Simulation summary

* Sc2WTe5 (P1): r²SCAN+rVV10 E_f -0.9 eV per atom
* Ca2SiO4 (C2/c): DFT (r2SCAN) V/N 13 Å³ per atom; vs experiment: Ca2SiO4 (P21/c): volume = 12.32 Å³/atom (diffraction)
* Pt2Al3Si (Pn-3m), (111)-oriented surface: DFT (PBEsol) surface energy per unit area 1.3 J/m²
* NiMnPtO5 (P-1): r²SCAN+U crystal density 7.89 g cm⁻³
* PbLa3W4O14 (C2/m): r²SCAN+U largest site-resolved magnetic moment 0.98 μ_B, magnetization 0.27 T, FM stabilisation energy against the most favourable competing order 10.7 meV per magnetic atom
* MgCo6P4 (P-6m2): DFT (r2SCAN) E_f -0.5 eV per atom
* Y3TiO6 (P1): r²SCAN+U largest site-resolved magnetic moment 0.69 μ_B, magnetization 0.00 T, FM stabilisation energy against the most favourable competing order -1 meV per magnetic atom
* Li3VO4 (Pmn21): HSEsol computed Eg 5.9 eV; vs experiment: optical gap = 3.87 eV (single crystal, UV-visible transmission edge)